DFT results

We ran DFT (r2SCAN) on Zr2Si2SO7 in Cm and found that its directionally averaged hole effective mass (harmonic mean) is 1.574 mₑ. When trigonal InAl2Sb3 in P3m1 (at 4.5 GPa) is calculated with DFT-LDA, the directionally averaged hole effective mass (harmonic mean) is 0.146 mₑ. When orthorhombic B2AlSb3 in Imm2 is calculated with DFT (r2SCAN), the directionally averaged hole effective mass (harmonic mean) is 0.179 mₑ, the polycrystalline shear modulus in the Voigt-Reuss-Hill approximation is 59.20 GPa, the VRH-averaged elastic modulus E is 143.0 GPa, the Poisson's ratio (Hill) is 0.208 and the H_V (empirical estimate) is 8.939 GPa. We ran DFT (r2SCAN) on rock-salt GaN in Fm-3m (+1.6% uniaxial strain along [111], other dimensions held) and found that its directionally averaged hole effective mass (harmonic mean) is 0.639 mₑ, its E_strain is 4.024 meV per atom and its uniaxial stress (+ tensile, − compressive) is 8.540 GPa. Experimentally, unstrained GaN (wurtzite, P63mc) has a hole mass of 0.8 m_e. When sillimanite (Al2SiO5) in Pnma is calculated with DFT (PBEsol), the directionally averaged hole effective mass (harmonic mean) is 2.411 mₑ. When beta-Mn2V2O7 is calculated with DFT (r2SCAN) (remark: doubtful), the directionally averaged hole effective mass (harmonic mean) is 0.657 mₑ. When monoclinic ZnN2H4Se in P21 is calculated with DFT-LDA, the directionally averaged hole effective mass (harmonic mean) is 0.529 mₑ. When tetragonal Ba3SnTi2O9 in P4/mmm (at 4 GPa) is calculated with DFT (PBE) (remark: doubtful), the directionally averaged hole effective mass (harmonic mean) is 1.667 mₑ. We ran DFT (r2SCAN) on In7AlP7As in Pm (+1.5% biaxial strain in the (001) plane, other dimensions held) and found that its directionally averaged hole effective mass (harmonic mean) is 0.183 mₑ, its E_strain is 5.750 meV per atom and its average in-plane stress (tensile positive) is 2.377 GPa. We ran DFT-LDA on orthorhombic GeS (-1.5% biaxial strain in the (100) plane) and found that its directionally averaged hole effective mass (harmonic mean) is 0.417 mₑ. Measurements on unstrained GeS (orthorhombic layered, Pnma) find a hole mass of 2.44 m_e (along c, 77 K, ARPES). We ran DFT (PBEsol) on double perovskite Ba2YNbO6 (+1% biaxial strain in the (111) plane) (remark: doubtful: the result may have an error that comes from the set-up or the analysis) and found that its directionally averaged hole effective mass (harmonic mean) is 1.469 mₑ. When monoclinic Be3ZnO3S in Pm is calculated with DFT (PBEsol) (remark: doubtful), the directionally averaged hole effective mass (harmonic mean) is 0.579 mₑ.